Calculated properties

r2SCAN meta-GGA predicts that a neutral vacant tantalum site (next to 3 Al, 3 Fe, 9 Mn and 1 Ta) in Ta$_3$Mn$_7$FeAl (P3m1) (36-atom cell) has a D(E) averaged from about 0.4 eV below to about 0.4 eV above E$_F$ of 0.916 states/eV per atom, a spin polarization near E$_F$ of 15.07 %, a net spin magnetisation per cell of 37.45 μB and a largest atomic spin magnetic moment of 2.143 μB.

HSEsol predicts that neutral antisite lead on the titanium sublattice in Pb$_3$Ti$_2$SnO$_9$ (Pmm2) (30-atom cell) has a computed max. energy gap near E$_F$ of 3.066 eV and a computed HOMO-LUMO gap of 3.066 eV.

GGA-PBEsol predicts that yttrium incorporated on the gadolinium sublattice in MgGdAg (P31m) (1 in 9) (remark: not the ground state) has a substitutional energy of -0.1 eV.

PBEsol+D3(BJ) gives aluminum incorporated on the germanium sublattice (4-fold site) in MgGe$_2$O$_5$ (C2/c) (1 in 8) (remark: doubtful) a net spin magnetisation per cell of 0.339 μB and a largest atomic spin magnetic moment of 0.104 μB.

HSE06 hybrid DFT gives Ni substituting for Ag in AgCu2PS4 (Pmn21) (1 in 4) a computed max. energy gap near E$_F$ of 2.046 eV, a computed HOMO-LUMO gap of 2.046 eV, a net spin magnetisation per cell of 1 μB and a largest atomic spin magnetic moment of 0.924 μB.

HSE06 hybrid DFT predicts that Fe substituting for Pd (site 3 of 4) in Pd9NiIn2 (P4/mmm) (1 in 18) has a largest atomic spin magnetic moment of 3.529 μB.

r2SCAN meta-GGA gives LiScAs$_2$O$_7$ (C2) an a of 6.792 Å, a unit-cell parameter b of 8.558 Å and a length of lattice vector c of 4.857 Å. Measurements on it find a = 6.79, b = 8.532, c = 4.845 Å (single crystal, 293 K, single-crystal X-ray diffraction, on the paper's own axes).

EAM (force field) gives the (110) surface of NiAu$_4$Cu$_5$ (P4/mmm) (6.2 Å film) a γ$_{surf}$ of 1.4 J m-2.

DFT-LDA gives a neutral vacant indium site (site 2 of 4) in Mg$_2$In$_9$Sn (P4/mmm) (24-atom cell, from the pure elements) (remark: doubtful: it includes the strain energy of another functional's geometry) an energy of formation of 0.6 eV.

DFT-LDA predicts that the (100) surface of CrFeCo$_2$ (I-4m2) (3.5 Å film) has a total magnetic moment per atom of 2.4 μ_B/atom.

SevenNet-l3i5 (machine-learned potential) predicts that the (110) surface of Sc4Ru3Si (P4/mmm) (11.4 Å film) has a γ$_{surf}$ of 1.3 J m-2.

r2SCAN meta-GGA predicts that the (10-10) surface of Pd$_6$Sb$_2$P (P-62m) (6.0 Å film) (remark: doubtful: the k-mesh, or the interpolation on it, may be too coarse) has an electron work function of 4.6 eV.